{"compound": "CuO2F", "space_group": "C2221", "method": "HSE06+D3(BJ)", "remark": "doubtful", "calculated smallest direct gap [eV]": 0.988}
{"compound": "zinc tin oxide Zn2SnO4", "space_group": "I-42d", "system": "pressurized to 2.5 GPa", "method": "EV93", "calculated smallest direct gap [eV]": 1.539}
{"compound": "potassium actinium bismuth sulfide K2AcBiS4", "space_group": "P2/m", "method": "B3LYP", "calculated smallest direct gap [eV]": 3.273}
{"compound": "C18H16N2O4", "space_group": "P-1", "method": "DFT (r2SCAN)", "calculated smallest direct gap [eV]": 2.923}
{"compound": "C12H14N4O6Hg", "space_group": "P-1", "system": "fixed C12H14N4O6Zn cell", "method": "GW (G₀W₀@HSE06)", "calculated smallest direct gap [eV]": 5.291}
{"compound": "BaPbSn2O6", "space_group": "Pmm2", "method": "HSE06@PBE", "calculated smallest direct gap [eV]": 3.407}
{"compound": "Li2CeN2", "space_group": "P-3m1", "method": "hybrid DFT (HSE06)", "calculated smallest direct gap [eV]": 2.815}
{"compound": "indium tantalum niobium oxide In2TaNbO8", "space_group": "P2", "method": "GW (G₀W₀@PBE)", "calculated smallest direct gap [eV]": 5.133}
{"compound": "Al2In3Sb4As", "space_group": "Imm2", "method": "DFT-PBEsol", "calculated smallest direct gap [eV]": 0.162}
{"compound": "barium lutetium sulfide Ba3Lu2S6", "space_group": "I4/mmm", "method": "vdW-DF2", "calculated smallest direct gap [eV]": 1.507}
{"compound": "C6H14F2N2O10Sn2", "space_group": "P-1", "method": "rev-vdW-DF2", "calculated smallest direct gap [eV]": 2.896}
{"compound": "C14H14N4O4", "space_group": "P-1", "system": "+3% (001) biaxial strain", "method": "DD-r²SCANH", "calculated smallest direct gap [eV]": 4.899}
{"compound": "BaSrLaTaO6", "space_group": "Cm", "method": "GW (G₀W₀@r²SCAN)", "calculated smallest direct gap [eV]": 5.490, "median energy of the optical transitions [eV]": 9.918}
{"compound": "C8H14O4", "space_group": "P1", "system": "pressurized to 2 GPa", "method": "DFT (LDA)", "calculated smallest direct gap [eV]": 4.950}
{"compound": "SnHf2SSe5", "space_group": "P3m1", "system": "-2% (0001) biaxial strain", "method": "r²SCAN0", "calculated smallest direct gap [eV]": 2.619}
{"compound": "NaClF", "space_group": "I4/mmm", "method": "BEEF-vdW", "calculated smallest direct gap [eV]": 2.205}
{"compound": "potassium selenide K2Se5", "space_group": "C2/m", "system": "pressurized to 4 GPa", "method": "PBE0", "calculated smallest direct gap [eV]": 2.317}
{"compound": "Rb3NbO4", "space_group": "I-42m", "system": "+3% biaxial strain in the (100) plane", "method": "evGW0@r²SCAN", "calculated smallest direct gap [eV]": 5.275}
{"compound": "barium bismuth sulfide Ba4Bi2S", "space_group": "I4/mmm", "method": "PBE0", "calculated smallest direct gap [eV]": 1.488}
{"compound": "Se3Te2", "space_group": "Cc", "system": "+1.2% (001) biaxial strain", "experimental value": "Te0.4Se0.6 (alloy, P3121): band gap 1.25 eV (film, transmittance and reflectance)", "method": "PBEsol+D3", "calculated smallest direct gap [eV]": 0.837}
{"compound": "lead aluminum niobium oxide Pb2AlNbO6", "space_group": "Fm-3m", "method": "hybrid DFT (HSE06)", "calculated smallest direct gap [eV]": 3.760, "hole mass (harmonic mean over directions) [m_e]": 0.424, "shear modulus (Hill average) [GPa]": 98.64, "Young's modulus (Hill average) [GPa]": 252.1, "elastic constant C11 [GPa]": 289.6, "elastic constant C12 [GPa]": 138.9}
{"compound": "zinc selenide ZnSe", "space_group": "P6_3/mmc", "experimental value": "ZnSe (zincblende, F-43m): band gap 2.82 eV (0 K)", "method": "hybrid DFT (HSE06)", "remark": "doubtful", "calculated smallest direct gap [eV]": 1.725}
{"compound": "LaScOSe2", "space_group": "P4/nmm", "method": "vdW-DF2", "calculated smallest direct gap [eV]": 0.401}
{"compound": "C5H8S3", "space_group": "C2/c", "method": "HSE06+D3", "calculated smallest direct gap [eV]": 3.420}
{"compound": "TlHF2", "space_group": "R-3m", "method": "DFT (LDA)", "calculated smallest direct gap [eV]": 4.037}
{"compound": "barium strontium iodide Ba2SrI6", "space_group": "P-62m", "system": "uniaxial strain ∥ [11-20]: +0.8%", "method": "DD-RSH-CAM", "calculated smallest direct gap [eV]": 4.455}
{"compound": "Ti4N2O5", "space_group": "I4cm", "method": "hybrid DFT (HSE06)", "calculated smallest direct gap [eV]": 2.719, "hole mass (harmonic mean over directions) [m_e]": 0.805}
{"compound": "sodium thallium chloride Na2TlCl5", "space_group": "I4mm", "method": "B3PW91", "calculated smallest direct gap [eV]": 3.983, "median energy of the optical transitions [eV]": 10.57}
{"compound": "Al3In2AsP4", "space_group": "R3m", "method": "hybrid DFT (HSE06)", "calculated smallest direct gap [eV]": 1.915}
{"compound": "In4SiS4", "space_group": "Cc", "system": "uniaxial strain ∥ [010]: +2%", "method": "hybrid DFT (HSE06)", "calculated smallest direct gap [eV]": 1.076}
{"compound": "SO3", "space_group": "P-421c", "system": "at 2 GPa", "method": "HSE06+D3(BJ)", "calculated smallest direct gap [eV]": 7.660}
{"compound": "K5AgO2Se", "space_group": "P4/mmm", "system": "-1% uniaxial strain along [001]", "method": "DFT (r2SCAN)", "calculated smallest direct gap [eV]": 1.985}